DFT results

Within WC, CrTaZrC (space group P-6m2) is found to have a calculated band gap E_g of 0.00 eV.

Measurements on PbV2O6 (Pnma) find a band gap of 2.6 eV. lead metavanadate (PbV2O6) (space group Pmma) was studied in HSE06 hybrid DFT, where its calculated minimum vertical band gap equals 1.450 eV.

Within r²SCAN+SOC, Si3C2Sn (space group P3m1) (at 8 GPa) is found to have a cell volume per atom of 14.4 Å³ per atom.

Nb2Zr2Ge3 (space group C2/m) (+2.25% biaxial strain in (001), no Poisson relaxation) was studied in GGA-PBEsol, where its density of electronic states g(E) within roughly 0.2 eV on either side of the Fermi level equals 0.459 states/eV per atom, its elastic strain energy equals 16.77 meV/atom and its mean biaxial stress (tension positive) equals 6.246 GPa.

Within mBEEF, CoSc2As (space group Amm2) (+2.4% biaxial strain in (010), no Poisson relaxation) is found to have a density of electronic states g(E) within roughly 0.2 eV on either side of the Fermi level of 0.594 states/eV per atom and an avg. Fermi velocity v_F of 1.979 10⁵ m/s.

Within HSE06 hybrid DFT, SrScAuSe3 (space group P21/m) is found to have a calculated band gap E_g of 0.58 eV.

Within GGA-PBEsol, TiV4C5 (space group R-3m) (+2% biaxial strain in (0001), no Poisson relaxation) is found to have a density of electronic states g(E) within roughly 0.2 eV on either side of the Fermi level of 0.423 states/eV per atom, an elastic strain energy of 16.34 meV/atom and a mean biaxial stress (tension positive) of 13.97 GPa.

Within SevenNet-0 (machine-learned potential), In2Ir3Sr (space group P6/mmm) is found to have a cell volume per atom of 20.8 Å³ per atom.

Within GGA-PBEsol, ScFeBi2O6 (space group P4/mmm) (constrained to the Bi2FeAlO6 lattice) is found to have a magnetic moment per atom of 0.13 μB/atom.

ordered Cd0.5Zn0.5Te (space group Pmm2) was studied in bond-order (force field), where its total-energy difference E − E(ordered I-42d) equals 3.268 meV/atom.

Ag2IrBr6 (space group Fm-3m) was studied in HSE06 hybrid DFT, where its density of electronic states g(E) within roughly 0.2 eV on either side of the Fermi level equals 0.664 states/eV per atom.

Co2OS (space group Pmmn) (constrained to the Mg2OS lattice) was studied in GGA-PBEsol, where its ⟨d_NN⟩ equals 1.986 Å and its mean distance between the Co site and its first-shell neighbors equals 2.111 Å.

Within LAK, RhAuMnHf (space group F-43m) (constrained to the HfMnIrRh lattice) is found to have a magnetic moment per atom of 1.16 μB/atom.

Within GGA-PBEsol, CuInF4 (space group P-43m) (at 4 GPa) is found to have a calculated band gap E_g of 0.00 eV.

scandium fluoride (ScF3) (space group P63/mmc) (constrained to the YF3 lattice) was studied in GGA-PBEsol, where its hole conductivity effective mass (directional harmonic mean) equals 2.536 m_0.

AuAgKFrTe2 (space group P3m1) was studied in HSE06 hybrid DFT, where its calculated band gap E_g equals 0.18 eV.

Within MACE-MPA-0 (machine-learned potential), BiTiCa2O6 (space group R3) is found to have a lowest ω_opt(Γ) (< 0 if imaginary) of 139.1 1/cm.

Within r²SCAN+D3(BJ), C16H10ZnN4O2 (space group P-1) (remark: doubtful: it relaxed to a cell whose proportions differ from the given one's by over 8%) is found to have an electron effective mass m* of 6.36 m_0.

Within PET-MAD-S 1.6 (machine-learned potential), TaSiC2 (space group P3m1) (remark: without LO-TO splitting) is found to have a maximum zone-center phonon frequency (no LO-TO splitting) of 830 1/cm.

Measurements on AlCo2Nb (Fm-3m) at ambient pressure find an ordered moment of 0.67 μB (for Co). Heusler AlCo2Nb (space group Fm-3m) (at 8 GPa) was studied in PBEsol+SOC, where its density of electronic states g(E) within roughly 0.2 eV on either side of the Fermi level equals 0.442 states/eV per atom, its maximum atom-resolved spin moment equals 0.964 Bohr magnetons and its maximum magnitude of the site-projected orbital moment equals 0.033 Bohr magnetons.

In experiments on Cd2Nb2O7 (Fd-3m), the volume is 12.67 Å³/atom (diffraction). Within HSE06 hybrid DFT, cadmium pyroniobate (Cd2Nb2O7) (space group C2/m) is found to have a cell volume per atom of 15.5 Å³ per atom.

Within GGA-PBEsol, ZnMnF4 (space group P21212) is found to have a cell volume per atom of 12.1 Å³ per atom.

Within HSE06 hybrid DFT, Zn2Mg2SSe3 (space group R3m) is found to have a calculated band gap E_g of 2.74 eV.

Within r²SCAN+SOC, Pt4ZrHfTi2La2 (space group C222) is found to have a cell volume per atom of 22.0 Å³ per atom.